Simulation summary

Q: What does SevenNet-l3i5 (machine-learned potential) give for As1 Cu1 Sb1 Sn1 (space group #160)?
A: The elastic stiffness c44 is 8.23 GPa, the isotropic Poisson ratio (VRH) is 0.387, the longitudinal wave velocity of the polycrystalline aggregate is 3.450 km s⁻¹, the transverse elastic wave velocity in the polycrystal is 1.479 km s⁻¹ and the Θ_D (elastic) is 165.6 K.

Task: estimate the rVV10 result for Al2 O6 Sn1 Zn1 (space group #164).
Answer: elastic stiffness c44 43.93 GPa and isotropic Poisson ratio (VRH) 0.252

Q: What does DFT (PBEsol) give for ordered HgSe0.25Te0.75 (space group #160)?
A: The elastic stiffness c44 is 12.10 GPa, the isotropic Poisson ratio (VRH) is 0.356, the longitudinal wave velocity of the polycrystalline aggregate is 2.798 km s⁻¹, the transverse elastic wave velocity in the polycrystal is 1.321 km s⁻¹ and the Θ_D (elastic) is 137.9 K.

Q: What does SevenNet-l3i5 (machine-learned potential) give for Al1 F6 Li2 (space group #164)?
A: The elastic stiffness c44 is 1.12 GPa and the isotropic Poisson ratio (VRH) is 0.377.

Q: What does PET-OMat-S (machine-learned potential) give for As1 In6 P3 Sb2 (space group #156)?
A: The elastic stiffness c44 is 20.00 GPa, the isotropic Poisson ratio (VRH) is 0.295, the empirically predicted hardness H_V is 3.324 GPa, the longitudinal wave velocity of the polycrystalline aggregate is 3.874 km s⁻¹, the transverse elastic wave velocity in the polycrystal is 2.090 km s⁻¹ and the Θ_D (elastic) is 223.0 K.

Experiment gives Sc2O3 (Ia-3) a Poisson's ratio of 0.288 (polycrystal, 99.8% dense, ultrasonic pulse-echo), a longitudinal speed of sound of 8.803 km/s (polycrystal, 99.8% dense, ultrasonic pulse-echo) and a transverse speed of sound of 4.801 km/s (polycrystal, 99.8% dense, ultrasonic pulse-echo).
Task: estimate the PET-OMAD-S (machine-learned potential) result for scandium sesquioxide (space group #148).
Answer: elastic stiffness c44 62.32 GPa, isotropic Poisson ratio (VRH) 0.272, longitudinal wave velocity of the polycrystalline aggregate 8.089 km s⁻¹, transverse elastic wave velocity in the polycrystal 4.525 km s⁻¹ and Θ_D (elastic) 652.0 K

Q: What does PET-OMAD-S (machine-learned potential) give for ordered Mg0.25Cd0.75S0.5Se0.5 (space group #166)?
A: The elastic stiffness c44 is 38.49 GPa, the isotropic Poisson ratio (VRH) is 0.293, the longitudinal wave velocity of the polycrystalline aggregate is 4.494 km s⁻¹, the transverse elastic wave velocity in the polycrystal is 2.433 km s⁻¹ and the Θ_D (elastic) is 295.5 K.

Q: What does MACE-MPA-0 (machine-learned potential) give for Al3 As4 In3 P2 (space group #156)?
A: The elastic stiffness c44 is 23.18 GPa, the isotropic Poisson ratio (VRH) is 0.321, the empirically predicted hardness H_V is 4.184 GPa, the longitudinal wave velocity of the polycrystalline aggregate is 4.936 km s⁻¹, the transverse elastic wave velocity in the polycrystal is 2.535 km s⁻¹ and the Θ_D (elastic) is 288.1 K.

Task: estimate the PET-OMat-S (machine-learned potential) result for As2 In3 Li1 Te2 (space group #115).
Answer: elastic stiffness c44 17.23 GPa, isotropic Poisson ratio (VRH) 0.289, longitudinal wave velocity of the polycrystalline aggregate 3.306 km s⁻¹, transverse elastic wave velocity in the polycrystal 1.802 km s⁻¹ and Θ_D (elastic) 189.1 K

Task: estimate the hybrid DFT (HSE06) result for Mg3SnTe4 (space group P4/mmm).
Answer: elastic stiffness c44 24.95 GPa, isotropic Poisson ratio (VRH) 0.244, longitudinal wave velocity of the polycrystalline aggregate 4.100 km s⁻¹, transverse elastic wave velocity in the polycrystal 2.385 km s⁻¹ and Θ_D (elastic) 260.2 K

Q: What does SevenNet-l3i5+D3(BJ) (machine-learned potential) give for Ag2 F6 Te1 (space group #162) (remark: doubtful: the cell is unstable against strain in DFT)?
A: The elastic stiffness c44 is 11.06 GPa, the isotropic Poisson ratio (VRH) is 0.457, the longitudinal wave velocity of the polycrystalline aggregate is 3.091 km s⁻¹, the transverse elastic wave velocity in the polycrystal is 0.868 km s⁻¹ and the Θ_D (elastic) is 115.6 K.

Task: estimate the SevenNet-0 (machine-learned potential) result for Hg1 Li4 N2 (space group #166).
Answer: elastic stiffness c44 36.39 GPa, isotropic Poisson ratio (VRH) 0.270, longitudinal wave velocity of the polycrystalline aggregate 4.707 km s⁻¹, transverse elastic wave velocity in the polycrystal 2.644 km s⁻¹ and Θ_D (elastic) 385.2 K